At the r2SCAN level, CsPb2S2F (Imm2) shows a calculated lowest direct bandgap of 2.03 eV.

According to r2SCAN+rVV10 with independent particles and HSE06's gap, at 589 nm, Ba2IrNbO6 (Fm-3m, cubic) (gap: HSE06, wavelength: 589, thickness: 500) has a refractive index at 589 nm (for photon energies below the direct gap) of 2.56 and a birefringence at 589 nm (if below the direct band gap) of 0.000.

According to HSE06, Cs4CdP2 (C2/m, monoclinic) has a calculated VBM–CBM gap of 1.07 eV.

At the r2SCAN+rVV10 level, Ti2O3 (Cmcm) shows a volume of 9.4 A^3/atom. In the lab, Ti2O3 (R-3c) shows a volume of 10.53 Å³/atom (diffraction).

According to r2SCAN, Lu2B (P-3m1, trigonal) has a solar-weighted absorptance of a planar surface of 44 %, a −ε_1/ε_2 at 633 nm of 0.33, a reflectivity R(λ = 633 nm) of 55 %, a reflectance difference between polarizations at 633 nm of 2 points and a principal plasma energy ratio ħω_p,mid/ħω_p,max of 1.

At the r2SCAN+U level, FeO (ferrous oxide) (C2/c, monoclinic) shows a calculated lowest direct bandgap of 1.88 eV.

According to PBEsol, RbBa2Si2Cl (Cmmm, orthorhombic) (wavelength: 633, thickness: 10) has a reflectivity R(λ = 633 nm) of 31 %, a −ε_1/ε_2 at 633 nm of 0.00, a color coordinate L* of 63, a color coordinate a* of 1, a b* value of -8 and a C* of 8.

According to r2SCAN, CaNiCu2Zn2 (Amm2, orthorhombic) has a ρ_calc of 6.47 g/cm3, an E_hull (compound itself excluded from the hull) of 12 meV/atom, a cohesive energy of the solid of 3.13 eV per atom and an electronic density of states at the Fermi level N(E_F) of 0.44 per eV per atom.

According to HSE06, TlSbO3 (R-3, rhombohedral) has a calculated lowest direct bandgap of 3.39 eV.

At the HSE06 level, α-cristobalite gallium orthophosphate shows a calculated lowest direct bandgap of 6.62 eV. Measurements on GaPO4 (P3121) find a band gap of 7.1 eV.

At the r2SCAN+rVV10 level, CsP4N7 (Pnma) shows a ρ_calc of 4.03 g/cm3, an E_hull (compound itself excluded from the hull) of -26 meV/atom and a cohesive energy of the solid of 4.74 eV per atom.

At the HSE06 level, LuZn3N3 (P6_3/mmc, hexagonal) shows an enthalpy of formation of -0.52 eV per atom.

At the r2SCAN+rVV10 level, CaGeN2 (I-42d) shows a volume of 13.0 A^3/atom.

According to r2SCAN+rVV10, SrI2 (strontium iodide) (Pca2_1, orthorhombic) has a ρ_calc of 4.53 g/cm3 and a cohesive energy of the solid of 3.55 eV per atom. In experiments on SrI2 (Pbca), the density is 4549 kg/m³ (298 K) and the cohesive energy is 3.23 eV per atom (heats of formation).

According to PBE0, BP (boron phosphide) (R3m, rhombohedral) has a calculated VBM–CBM gap of 2.67 eV. Experiment gives BP (adamantine, F-43m) a band gap of 2.0 eV (300 K).

At the r2SCAN level, CsHg3As2 (P-3m1, trigonal) shows a magnetization M of 0.00 μB per atom.